First-principles data

## Zn7SnS4Se4 (Cmmm, No. 65)
PBE results
density of states within about 0.4 eV of the Fermi level: 0.096 states/eV per atom

## γ-copper iodide (F-43m, No. 216)
PBE results
remark: doubtful
static permittivity: 8.1
lab value: static permittivity = 6.5 (experimental value quoted from Hanson et al.)

## Sb3InSe2Te4, sheet, +1.5% uniaxial strain in its plane, at right angles to a shortest lattice vector
PET-OMat-S (machine-learned potential) results
energy relative to the unstrained cell: 1.181 meV/atom
uniaxial stress, positive in tension: 0.781 N/m

## SrNdV2O5 (P4/mmm, No. 123)
PET-OMat-S (machine-learned potential) results
lowest optical phonon at the zone centre (negative if imaginary): 56.47 cm⁻¹

## Tl3I2Br (P-6m2, No. 187)
PBE results
remark: without LO-TO splitting
top optical phonon: 91 cm-1

## Ta3Sb2 (R-3m, No. 166)
PBE results
density of states within about 0.2 eV of the Fermi level: 0.601 states/eV per atom

## 3R-tungsten disulfide (R3m, No. 160), -1.5% biaxial strain in the (0001) plane
PBE+D3(BJ) results
strain normal to the (0001) plane: 0.754 %

## K2WO4 (dipotassium tungstate) (C2/m, No. 12), +0.8% biaxial strain in the (001) plane
PBEsol results
longest distance from O to its first shell of neighbours: 1.786 Å
strain normal to the (001) plane: -0.375 %

## Y3Sc2N5 (R-3m, No. 166)
PBEsol results
calculated band gap: 0.00 eV

## Mg2CdZnS4 (I-42m, No. 121)
LDA results
mean electron mass: 0.19 m_e

## α-germanium selenide, +0.75% uniaxial strain along [001]
LDA results
remark: doubtful: it relaxed to a cell whose proportions differ from the given one's by over 8%
calculated band gap: 0.24 eV
lab value: unstrained GeSe (Pnma): band gap = 1.13 eV (single crystal, room-temperature absorption)

## ScGeGaTe4, 2D slab, on the lattice of ScGeSbTe4
r²SCAN results
density of states within about 0.2 eV of the Fermi level: 0.308 states/eV per atom

## Cd3HgTe4 (Cm, No. 8)
HSE06@PBE results
calculated smallest direct gap: 1.014 eV
lab value: Cd0.75Hg0.25Te (alloy, F-43m): optical gap = 1.03 eV (film, electrodeposited, annealed at 300 C, optical absorption)

## Ge4Sn (I-4m2, No. 119)
PBEsol results
lowest optical phonon at the zone centre (negative if imaginary): 44.08 cm⁻¹

## ZnSiN2 (zinc silicon nitride) (R3m, No. 160)
PET-OMat-S (machine-learned potential) results
shear modulus (Hill average): 91.64 GPa
Young's modulus (Hill average): 231.1 GPa
elastic constant C11: 304.6 GPa
elastic constant C12: 100.5 GPa
elastic constant C13: 75.70 GPa
elastic constant C33: 335.9 GPa

## PtNi3Si4 (Pm), -3% uniaxial strain along [010]
CHGNet 0.3.0 (machine-learned potential) results
volume: 12.9 Å³/atom